First-principles data

| Formula | Symmetry | experiment | Functional | Result |
|---|---|---|---|---|
| MgGeSb2I4 | P3m1 | - | HSE06+D3 | computed smallest valence-to-conduction band separation at the same k-point 1.35 eV; density 5.36 g/cm3; energy above the convex hull of competing phases 48 meV/atom |
| YSI | Pmmn | - | DFT-HSE06 | computed smallest valence-to-conduction band separation at the same k-point 3.61 eV |
| RbF3 | I41/amd | - | DFT-HSE06 | computed smallest valence-to-conduction band separation at the same k-point 4.47 eV |
| α-magnesium bismuthide | - | - | DFT-HSE06 | computed smallest valence-to-conduction band separation at the same k-point 0.37 eV |
| TlLaSe2 | R-3m | - | DFT-HSE06 | computed smallest valence-to-conduction band separation at the same k-point 2.68 eV; computed E_gap with SO coupling 2.05 eV |
| YAB (YAB) | R32 | optical gap 7.5 eV (ultraviolet transmission cutoff) | DFT-HSE06 | computed smallest valence-to-conduction band separation at the same k-point 7.42 eV |
| PbZrS3 | Pnma | - | DFT-HSE06 | computed smallest valence-to-conduction band separation at the same k-point 1.90 eV |
| KNb5O13 | Pbcm | - | DFT-HSE06 | computed smallest valence-to-conduction band separation at the same k-point 4.03 eV |
| protoenstatite (magnesium metasilicate) | - | MgSiO3 (enstatite, Pbca): band gap 8.8 eV (300 K, normal-incidence specular reflectance) | DFT-HSE06 | computed smallest valence-to-conduction band separation at the same k-point 6.63 eV |
| NaCN2H (sodium hydrogen cyanamide) | Pbcm | - | DFT-r2SCAN | computed smallest valence-to-conduction band separation at the same k-point 4.68 eV |
| palmierite-type strontium phosphate | - | - | DFT-HSE06 | computed smallest valence-to-conduction band separation at the same k-point 7.61 eV |
| BiTaO4 (bismuth tantalate) | C2/c | BiTaO4 (P-1): band gap 2.77 eV (powder, UV-visible diffuse reflectance) | DFT-HSE06 | computed smallest valence-to-conduction band separation at the same k-point 4.18 eV |